Within HSE06 with spin-orbit coupling, strontium hafnate in P4mm is found to have a share of the conduction edge's spins on one axis in HSE06 of 50 %, an overall share of the conduction edge's spins on one axis in HSE06 of 50 %, a valley splitting of the valence edge in HSE06 of 0.000 meV and an excess of the least direct gap over the band gap with spin-orbit coupling in HSE06 of 0.20 eV.
rhombohedral cesium lead fluoride was studied in HSE06 with spin-orbit coupling, where its share of the conduction edge's spins on one axis in HSE06 equals 50 %, its spin splitting at the conduction edge in HSE06 equals 337 meV, its band gap with spin-orbit coupling in HSE06 equals 3.79 eV, its share of the valence edge's spins on one axis in HSE06 equals 50 %, its spin splitting at the valence edge in HSE06 equals 30 meV and its linear coefficient of the valence edge's spin splitting in HSE06 equals 0.42 eV Å.
Within HSE06 with spin-orbit coupling, LaBi2Te4I in P3m1 is found to have a share of the conduction edge's spins on one axis in HSE06 of 50 %, a spin splitting at the conduction edge in HSE06 of 0.000 meV, a band gap with spin-orbit coupling in HSE06 of 0.26 eV, a spin splitting at the valence edge in HSE06 of 58 meV, a Rashba coefficient of the conduction edge in HSE06 of 0.24 eV Å and an overall share of the conduction edge's spins on one axis in HSE06 of 50 %.
Bi2PTe3Br3 in P31m was studied in HSE06 with spin-orbit coupling, where its share of the conduction edge's spins on one axis in HSE06 equals 50 %, its spin splitting at the conduction edge in HSE06 equals 101 meV, its band gap with spin-orbit coupling in HSE06 equals 0.59 eV, its share of the valence edge's spins on one axis in HSE06 equals 50 %, its spin splitting at the valence edge in HSE06 equals 153 meV and its linear coefficient of the valence edge's spin splitting in HSE06 equals 1.89 eV Å.
Within HSE06 with spin-orbit coupling, Bi2Sb2C3H6Te5Cl2 in P1 is found to have a share of the conduction edge's spins on one axis in HSE06 of 51 %, a spin splitting at the conduction edge in HSE06 of 35 meV, a band gap with spin-orbit coupling in HSE06 of 0.28 eV, a share of the valence edge's spins on one axis in HSE06 of 57 %, a spin splitting at the valence edge in HSE06 of 130 meV and a linear coefficient of the valence edge's spin splitting in HSE06 of 1.46 eV Å.
Within HSE06 with spin-orbit coupling, PbAl9P9Te2S36 in P1 is found to have a share of the conduction edge's spins on one axis in HSE06 of 100 %, a spin splitting at the conduction edge in HSE06 of 387 meV, a band gap with spin-orbit coupling in HSE06 of 1.50 eV, a share of the valence edge's spins on one axis in HSE06 of 92 %, a spin splitting at the valence edge in HSE06 of 60 meV and a linear coefficient of the valence edge's spin splitting in HSE06 of 0.40 eV Å.
LuBiB15C11N15H26Te3 in P1 was studied in HSE06 with spin-orbit coupling, where its share of the conduction edge's spins on one axis in HSE06 equals 50 %, its spin splitting at the conduction edge in HSE06 equals 166 meV, its split-off energy of the conduction edge in HSE06 equals 1.794 eV, its band gap with spin-orbit coupling in HSE06 equals 0.37 eV, its linear coefficient of the valence edge's spin splitting in HSE06 equals 0.02 eV Å and its linear coefficient of the conduction edge's spin splitting in HSE06 equals 2.02 eV Å.
Within HSE06 with spin-orbit coupling, α-BiB3O6 in C2 is found to have a share of the conduction edge's spins on one axis in HSE06 of 58 %, a spin splitting at the conduction edge in HSE06 of 191 meV, a band gap with spin-orbit coupling in HSE06 of 4.85 eV, a share of the valence edge's spins on one axis in HSE06 of 99 %, a spin splitting at the valence edge in HSE06 of 61 meV and a linear coefficient of the valence edge's spin splitting in HSE06 of 0.45 eV Å. In the lab, it shows a band gap of 4.55 eV (single crystal).
Within HSE06 with spin-orbit coupling, potassium triiodomercurate in Pna21 is found to have a share of the conduction edge's spins on one axis in HSE06 of 97 %, a spin splitting at the conduction edge in HSE06 of 3 meV, a band gap with spin-orbit coupling in HSE06 of 2.60 eV, a share of the valence edge's spins on one axis in HSE06 of 62 %, a spin splitting at the valence edge in HSE06 of 2 meV and a Rashba coefficient of the valence edge in HSE06 of 0.07 eV Å.
Cs4Ba3Bi(CO3)4SeF3 in Pmm2 was studied in HSE06 with spin-orbit coupling, where its share of the conduction edge's spins on one axis in HSE06 equals 100 %, its spin splitting at the conduction edge in HSE06 equals 2 meV, its band gap with spin-orbit coupling in HSE06 equals 0.29 eV, its spin splitting at the valence edge in HSE06 equals 0.000 meV, its linear coefficient of the valence edge's spin splitting in HSE06 equals 0.75 eV Å and its linear coefficient of the conduction edge's spin splitting in HSE06 equals 1.40 eV Å.
Within HSE06 with spin-orbit coupling, LiPbAt3 in P3m1 is found to have a share of the conduction edge's spins on one axis in HSE06 of 50 %, a spin splitting at the conduction edge in HSE06 of 0.000 meV, a band gap with spin-orbit coupling in HSE06 of 0.69 eV, a share of the valence edge's spins on one axis in HSE06 of 50 %, a spin splitting at the valence edge in HSE06 of 3 meV and a linear coefficient of the valence edge's spin splitting in HSE06 of 0.24 eV Å.
calcium hafnate in R3c was studied in HSE06 with spin-orbit coupling, where its share of the conduction edge's spins on one axis in HSE06 equals 50 %, its spin splitting at the conduction edge in HSE06 equals 31 meV, its band gap with spin-orbit coupling in HSE06 equals 6.35 eV, its spin splitting at the valence edge in HSE06 equals 54 meV, its Rashba coefficient of the conduction edge in HSE06 equals 0.32 eV Å and its overall share of the conduction edge's spins on one axis in HSE06 equals 50 %.